First-principles data

monoclinic Rb2 Se1 Te1 Tl2 [C2/c, monoclinic]; DFT (PBEsol); density 5.367 g cm⁻³; ⟨d_NN⟩ 3.318 Å; lattice parameter along the a axis 11.16 Å; b lattice parameter 15.38 Å; c-axis lattice parameter 7.938 Å; lattice angle β of the conventional cell 134.4 °
tetragonal Ba1 Ir1 Sn1 [P4/nmm, tetragonal], lattice fixed to that of BaIrGe; r2SCAN meta-GGA; calculated band gap 0.00 eV
monoclinic H8 N2 Si2 [P2_1/c, monoclinic]; HSE06+D3; calculated E_g (direct) 4.072 eV
BeIn2SiN4 [I-42m]; r2SCAN meta-GGA; Debye temperature from elastic wave velocities 575.1 K
rhombohedral Al1 In1 S2 [R-3m, rhombohedral]; DFT (PBEsol); lowest optical phonon frequency at Γ (imaginary shown as negative) 32.95 cm^-1
orthorhombic Pt1 Sn4 [Ccce, orthorhombic]; PET-OMat-S (machine-learned potential); atomic volume 24.8 Å^3/atom; vs measured: volume = 23.39 Å³/atom (diffraction)
Ba2Ag4CuGe3 [P-4m2]; PET-MAD-S 1.6 (machine-learned potential); atomic volume 22.7 Å^3/atom
rhombohedral Cu1 F6 La1 [R-3, rhombohedral]; PBEsol+DMFT; largest persistent d-electron local moment in the paramagnet 1.795 μ_B; max. instantaneous d moment 1.843 μ_B
Hf2ReS3Se3 [Cm]; HISS; calculated band gap 0.00 eV
tetragonal Cd2 Hg1 S3 [I4/mmm, tetragonal]; r2SCAN meta-GGA (remark: doubtful); formation energy from the elements -0.48 eV atom⁻¹
tetragonal Cu4 Ga1 Mg3 [I4/mmm, tetragonal]; DFT (PBEsol); formation energy from the elements -0.10 eV atom⁻¹
orthorhombic Fe3 Ni1 [Cmmm, orthorhombic]; WC; electronic density of states near the Fermi level (within about 0.2 eV) 1.135 states/eV per atom; Fermi velocity averaged over the Fermi surface 2.871 10⁵ m/s; spin polarization ratio near the Fermi energy -1.36 %; largest single-site spin moment (m_max) 2.344 μ_B